Computed values

Zr₂SnSrO₆ (space group R3) by HSE06 => calculated minimum direct band gap 4.190 eV, hole effective mass (harmonic mean over directions) 1.121 m_e
Y2NiAl4Ge2 (space group I4/mmm), -2.4% biaxial strain in the (110) plane by r²SCAN => out-of-plane strain ε_⊥ for the (110) orientation 1.157 %
KRbP₆ (space group P4/mcc) by HSE06 => V/N 33.6 A^3/atom
V₄CaO₁₀ (space group Pmm2), ferromagnetic order by HLE17 => total magnetic moment per atom 0.13 μB per atom
Sn₃U (space group P4/mmm) by PBEsol => V/N 23.6 A^3/atom; vs experiment: Sn3U (Pm-3m): volume 24.38 Å³/atom (diffraction)
lithium barium orthosilicate (space group I4̄2m), with the lattice vectors of Li₂BaGeO₄ by MACE-MPA-0 (machine-learned potential) => VRH shear modulus G 28.45 GPa, Hill Young's modulus E_H 73.96 GPa, c11 103.8 GPa, c12 57.01 GPa, c13 37.95 GPa, c33 87.26 GPa
CuAg₄Ba₂Ge₃ (space group P4̄m2), +1.5% biaxial strain in (001), no Poisson relaxation by optB86b-vdW (remark: doubtful) => density of states N(E) averaged over approximately E_F ± 0.2 eV 0.444 states/eV per atom
CdSnMg₂Se₄ (space group C2/m) by GW (G₀W₀@r2SCAN) => calculated minimum direct band gap 2.307 eV
TiPt3Se6Te2 (space group P3m1) by r2SCAN+D3(BJ) => V/N 22.4 A^3/atom
Ti4TaAl5 (space group P4/mmm), +1.6% biaxial strain in the (001) plane by r²SCAN => out-of-plane strain ε_⊥ for the (001) orientation -1.429 %
Sn₂SSe, sheet by PBEsol (remark: doubtful) => electron band mass 0.13 m_e
BiPbCa₂O₆ (space group R3), (101̄0) biaxial strain, ε = -1% by PBEsol => density of states N(E) averaged over approximately E_F ± 0.2 eV 0.218 states/eV per atom, total energy per atom referenced to zero strain 1.741 meV per atom, ⟨σ_∥⟩ (tension positive) -1.688 GPa
CuCo (space group Pmma), pressurized to 20 GPa by HSE06 => total magnetic moment per atom 1.01 μB per atom
PbHfSc (space group P4/nmm) by PBEsol => density of states N(E) averaged over approximately E_F ± 0.2 eV 0.642 states/eV per atom
gamma-lithium phosphate, (010) biaxial strain, ε = +3% by r2SCAN+D3(BJ)-ATM => calculated VBM–CBM gap 6.50 eV; vs experiment: unstrained Li3PO4 (γ, Pnma): band gap 8.0 eV (single crystal)
NiRh₅Ir₄ (space group P4/mmm), -1% uniaxial deformation along [001] by PBEsol => density of states N(E) averaged over approximately E_F ± 0.2 eV 1.220 states/eV per atom, total energy per atom referenced to zero strain 1.453 meV per atom, uniaxial stress (tension positive) -3.390 GPa
TeOCl4 (space group I4/m) by DD-RSH-CAM => calculated minimum direct band gap 3.220 eV
Ga₂MgS₂Se₂ (space group P1) by PET-OMat-S (machine-learned potential) => V/N 24.6 A^3/atom
Zn₂Si₂PSb₂As (space group C2) by PBEsol => V/N 23.4 A^3/atom
CrZrSi₄C₆ (space group Pmm2) by r²SCAN => total magnetic moment per atom 0.16 μB per atom
PtHg8 (space group I4/mmm) by r²SCAN => ρ_calc 14.79 g/cm^3, mean distance to the closest neighbouring atom 3.064 Å, a-axis length 9.721 Å, c-axis lattice parameter 4.276 Å, average of the 12 shortest interatomic distances from the Hg site 3.182 Å
Cd₅TaSc₄ (space group P4/mmm) by MACE-MPA-0 (machine-learned potential) => formation energy from the elements -0.10 eV atom⁻¹
AuLaCaSSe₂ (space group Cmcm), pressurized to 6 GPa by r²SCAN => maximum first-shell Au–neighbour separation r_max 2.572 Å, volumetric strain -8.591 %
AlGaNAs (space group Pmm2) by r²SCAN => V/N 16.1 A^3/atom
Ir₂W (space group C2/m) by r²SCAN => density of states N(E) averaged over approximately E_F ± 0.2 eV 0.795 states/eV per atom, VRH shear modulus G 180.1 GPa, Hill Young's modulus E_H 462.7 GPa, ν_H 0.285, longitudinal acoustic velocity (polycrystalline average) 5.282 km s⁻¹, transverse elastic wave velocity in the polycrystal 2.897 km s⁻¹
Hg₂Pb₂SSe₃ (space group P3m1) by GLLB-SC => hole effective mass (harmonic mean over directions) 0.643 m_e
AlGaPSb (space group P3m1) by PBEsol (remark: without LO-TO splitting) => maximum zone-center phonon frequency (no LO-TO splitting) 416 1/cm
AgSeO₂F (space group P2₁/m) by HSE06 => average of the 7 shortest interatomic distances from the Ag site 2.647 Å
Mg₅CaSe₆ (space group C2/m) by PBEsol+D3(BJ) => calculated VBM–CBM gap 2.13 eV
GaSrBa₂O (space group P4/mmm) by r²SCAN => ρ_calc 4.905 g/cm^3, mean distance to the closest neighbouring atom 2.850 Å, a-axis length 5.487 Å, c-axis lattice parameter 5.037 Å, average of the 12 shortest interatomic distances from the Ga site 3.776 Å
Sn3Ge12Pb (space group P3m1), +1% uniaxial strain along [11-20], other dimensions held by r²SCAN => calculated VBM–CBM gap 0.00 eV
Co₂TaMg (space group Fm3̄m) by r²SCAN => c12 118.5 GPa, c44 110.3 GPa, maximum local spin moment 0.850 μ_B, ν_H 0.262, longitudinal acoustic velocity (polycrystalline average) 5.521 km s⁻¹, transverse elastic wave velocity in the polycrystal 3.135 km s⁻¹